DFT results

- FeNi3Ge2O8 (P21/c): PBE+U unit-cell parameter a 4.996 Å, unit-cell parameter b 10.38 Å, cell length c 7.824 Å, lattice angle β of the conventional cell 129.4 °
- CuAu-ordered GaP0.5As0.5 (P-4m2, no. 115), -2% biaxial strain parallel to (001): GFN1-xTB (tight binding) minimum optical phonon frequency ω_min at the Γ point (imaginary modes negative) 72.66 cm-1
- rutile-type ZrO2: PET-OMAD-S (machine-learned potential) mean atomic volume 12.7 Å3/atom; vs measured: ZrO2 (P21/c): volume 11.70 Å³/atom (diffraction)
- TiRuO4 (P21/c, no. 14), +1% biaxial strain parallel to (010): DFT (LDA) magnetization M 0.00 μ_B/atom
- Si2GeO6 (C2, no. 5): rigid-ion Morse (force field) mean atomic volume 13.7 Å3/atom
- BiScAl2O6 (I-42m, no. 121), at 8 gigapascals: r2SCAN+rVV10 theoretical band gap 3.28 eV
- Cu2TlSe2 (I4/mmm, no. 139), [100] axis strained uniaxially by +1.5%: DFT (r2SCAN) cell length c 14.23 Å, ρ_calc 7.587 g cm⁻³, mean nearest-neighbour (NN) spacing 2.644 Å, min. Se–1NN distance 2.447 Å, first-shell Se bond distance (max.) 2.458 Å, strain averaged over the two transverse directions -0.426 %; vs measured: unstrained Cu2TlSe2 (I4/mmm): a = 3.857, c = 14.041 Å (300 K, powder X-ray diffraction)
- rock-salt LiCl (Fm-3m), -2% biaxial strain in the (110) plane: PBE0 theoretical minimum vertical band gap 8.768 eV; vs measured: unstrained LiCl (Fm-3m): band gap 9.5 eV (approximate, exciton absorption not clearly separated, optical absorption)
- V4WCN4 (P3m1, no. 156): PET-OMat-S (machine-learned potential) minimum optical phonon frequency ω_min at the Γ point (imaginary modes negative) 101.6 cm-1
- AgCuAl (P3m1, no. 156): DFT-PBEsol mean atomic volume 14.5 Å3/atom
- Y5Si3 (P63/mcm, no. 193): DFT (r2SCAN) DOS within ~0.4 eV of E_F 0.553 states/eV per atom
- B2 NiAl (Pm-3m, no. 221), [111] axis strained uniaxially by +1%: PET-OMAD-S (machine-learned potential) minimum optical phonon frequency ω_min at the Γ point (imaginary modes negative) 282.8 cm-1
- ordered Sn0.25Ge0.75Se (Cmmm, no. 65): PET-OMAD-S (machine-learned potential) bulk modulus K 54 GPa
- 2H delafossite CuGaO2, -1% biaxial strain parallel to (0001): DFT-PBE mean atomic volume 11.3 Å3/atom; vs measured: unstrained CuGaO2 (R-3m): volume 11.32 Å³/atom (diffraction)
- TiNbO4 (I41/a): SevenNet-0 (machine-learned potential) mean atomic volume 10.5 Å3/atom
- ordered In0.2Sc0.8N (I4/m, no. 87): DFT-PBEsol static dielectric constant ε_0 42.9
- ordered Mg0.5Zn0.5O (R-3m, no. 166), +1% biaxial strain parallel to (0001): WC electron band mass 0.25 mₑ
- ordered Hf0.25Zr0.75O2 (Amm2, no. 38), at 10 gigapascals: DFT (LDA) theoretical minimum vertical band gap 4.147 eV
- Nb: DFT-PBE mean atomic volume 18.1 Å3/atom; vs measured: volume 18.56 Å³/atom (diffraction)
- Ca2PbSn5 (Pmmm, no. 47), shear strain of +3% between the [100] and [001] directions: DFT-PBE DOS within ~0.2 eV of E_F 0.354 states/eV per atom
- Ni2Sn (P63/mmc, no. 194): SevenNet-0 (machine-learned potential) mean atomic volume 14.1 Å3/atom
- CdZnSSe (P3m1, no. 156): DFT-PBEsol mean atomic volume 23.8 Å3/atom
- TlGaTe2 (R-3m, no. 166): DFT (r2SCAN) (remark: doubtful: it includes the strain energy of another functional's geometry) formation energy per atom -0.25 eV per atom
- PtSi (P63mc): DFT-PBEsol formation energy per atom -0.36 eV per atom; vs measured: PtSi (Pnma): formation enthalpy -120 kJ/mol (298.15 K)
- Ti2Cr2AlN3 (P63mc, no. 186), -3% biaxial strain parallel to (0001): DFT-PBE (remark: doubtful: a reported test of magnetic order or of stability may not show what is said of it) magnetization M 0.46 μ_B/atom
- AgCuS (Cmcm), -1.2% biaxial strain in the (010) plane: PET-OMAD-S+D3(BJ) (machine-learned potential) (remark: doubtful: it relaxed to a cell whose proportions differ from the given one's by over 8%) E_strained − E_unstrained 1.613 meV/atom, mean in-plane stress (negative in compression) -1.270 GPa
- δ-AuSn (P63/mmc): DFT-PBEsol (remark: without LO-TO splitting) maximum zone-center phonon frequency (no LO-TO splitting) 162 cm-1
- W3Nb (Pm-3m): PET-OMAD-S (machine-learned potential) (remark: without LO-TO splitting) maximum zone-center phonon frequency (no LO-TO splitting) 238 cm-1
- VSnSe4, two-dimensional structure: DFT-PBE DOS within ~0.2 eV of E_F 0.479 states/eV per atom
- h-BN (P63/mmc, no. 194), [0001] axis strained uniaxially by +3%: r2SCAN+rVV10 (remark: doubtful) direction-averaged hole mass m_h (harmonic mean) 1.070 mₑ
- HfSnS4, two-dimensional structure, lattice parameters set to HfSnSe4 values: DFT-PBEsol mean nearest-neighbour (NN) spacing 2.560 Å, thickness excluding van der Waals radii 2.801 Å, avg. NN distance at the S site (3 neighbors) 2.587 Å
- AuAgZn6 (R-3m), at 5 GPa: DFT-PBEsol DOS within ~0.2 eV of E_F 0.166 states/eV per atom